Calculated properties

Task: estimate the r²SCAN result for MnAuAl4 (I422, #97).
Answer: N(E) within ~0.2 eV of EF 0.337 states/eV per atom, spin polarisation in the vicinity of the Fermi level 8.34 % and max. atomic spin moment ms 2.791 Bohr magnetons

Q: What does WC give for ordered Hf0.75Zr0.25O2 (Pmm2, #25) (+2.25% (100) biaxial strain)?
A: The average electron effective mass is 1.24 m_0.

Q: What does GGA-PBEsol give for PbCdSe2 (R3m, #160)?
A: The mean atomic volume is 32.9 A^3/atom.

Q: What does GGA-PBE give for Mn3GaN (Pm-3m) (spins ferromagnetic)?
A: The formation energy from the elements is -0.32 eV/atom.

Task: estimate the bond-order (force field) result for 2H-gallium arsenide (+0.75% uniaxial deformation along [0001]).
Answer: strain energy Es 0.465 meV atom⁻¹ and uniaxial stress σ (positive in tension) 0.882 GPa

Task: estimate the GGA-PBE result for cubic perovskite strontium stannate (+2% uniaxial deformation along [001]) (remark: without LO-TO splitting).
Answer: highest-frequency Γ mode without LO–TO splitting 664 cm⁻¹

Experiment gives unstrained MgO (Fm-3m) a static permittivity of 9.8 (bulk).
Task: estimate the GGA-PBEsol result for h-BN-type magnesium oxide (-2.4% (11-20) biaxial strain).
Answer: εs 6.7

Q: What does PET-OMAD-S (machine-learned potential) give for In4GaAlAs6 (P3m1, #156)?
A: The mean atomic volume is 26.4 A^3/atom.

Task: estimate the rev-vdW-DF2 result for SbB2N3 (Fmm2, #42) (in the unit cell of AlB2N3).
Answer: N(E) within ~0.2 eV of EF 0.349 states/eV per atom

Q: What does GGA-PBEsol give for SrPbTi2O6 (P4/mmm, #123)?
A: The mean atomic volume is 12.0 A^3/atom.

Q: What does DFT-LDA give for Mg3GaN (Pm-3m)?
A: The formation energy from the elements is -0.53 eV/atom.

Q: What does GGA-PBE give for Cu3S2Se (P-6m2, #187)?
A: The mean atomic volume is 18.5 A^3/atom.

Q: What does r²SCAN give for Sr2FeTaO6 (P4/mmm, #123)?
A: The N(E) within ~0.2 eV of EF is 0.144 states/eV per atom, the spin polarisation in the vicinity of the Fermi level is -67.49 % and the max. atomic spin moment ms is 3.995 Bohr magnetons.

Task: estimate the r²SCAN result for Na6SbBi (P-6m2, #187).
Answer: compression modulus 20 GPa

Task: estimate the HSE06@PBE result for WGeO4 (P213).
Answer: theoretical band gap 4.91 eV

As measured, Nb (Im-3m) at ambient pressure has a volume of 18.07 Å³/atom (diffraction).
Task: estimate the GGA-PBE result for Nb (niobium) (Im-3m, #229) (P = 4 GPa).
Answer: mean atomic volume 17.7 A^3/atom